DFT results

Within GFN1-xTB (tight binding), ordered Mo$_{0.25}$W$_{0.75}$S$_{2}$ in Imm2 (+1.6% biaxial strain parallel to (001)) is found to have an average volume per atom of 18 Å³ per atom. ZrO$_{2}$ in Pbcn was studied in PBE, where its average volume per atom equals 13 Å³ per atom. As measured, ZrO2 (P21/c) has a volume of 11.70 Å³/atom (diffraction). Within PBEsol, Ti$_{4}$IrCu$_{3}$ in P4/mmm is found to have an average volume per atom of 14 Å³ per atom. ScVZn2 in P4/mmm (spins ferromagnetic) was studied in LDA (remark: doubtful: it relaxed to a cell whose proportions differ from the given one's by over 8%), where its average volume per atom equals 15 Å³ per atom. Within PET-OMat-S (machine-learned potential), WMoMnB$_{2}$ in Cmmm (-0.75% biaxial strain parallel to (001)) is found to have an average volume per atom of 11 Å³ per atom. Within PBEsol, Eu$_{3}$Ga in Fm-3m is found to have an average volume per atom of 27 Å³ per atom. ordered Zr$_{0.5}$Ti$_{4.5}$Ge$_{3}$ in Amm2 (at 3 gigapascals) was studied in MACE-MPA-0 (machine-learned potential), where its average volume per atom equals 16 Å³ per atom. W$_{2}$NbCN$_{2}$ in Pm was studied in PBEsol, where its average volume per atom equals 11 Å³ per atom. Within optB88-vdW, PbBrI in R3m is found to have an average volume per atom of 40 Å³ per atom. Within r2SCAN, Ti$_{2}$GaC MAX phase is found to have an average volume per atom of 14 Å³ per atom. In$_{5}$N$_{2}$P$_{3}$ in Cm (-1% biaxial strain parallel to (11-20)) was studied in PET-OMat-S (machine-learned potential), where its average volume per atom equals 22 Å³ per atom. Within PBEsol, ordered CoSi$_{0.25}$Ge$_{0.75}$ in R3 is found to have an average volume per atom of 12 Å³ per atom. TiNb$_{3}$Co$_{8}$ in P-4m2 was studied in PBEsol, where its average volume per atom equals 12 Å³ per atom. Within PBEsol, Cu$_{3}$As in P6$_{3}$/mmc is found to have an average volume per atom of 13 Å³ per atom. Experiment gives Cu3As (P-3c1) a volume of 13.48 Å³/atom (diffraction). Within PBE, CoNiAl2 in P4/mmm (at 3 GPa) is found to have an average volume per atom of 12 Å³ per atom. ordered Ca$_{0.5}$Sr$_{0.5}$TiO$_{3}$ in P4/mmm was studied in MACE-MPA-0 (machine-learned potential), where its average volume per atom equals 12 Å³ per atom.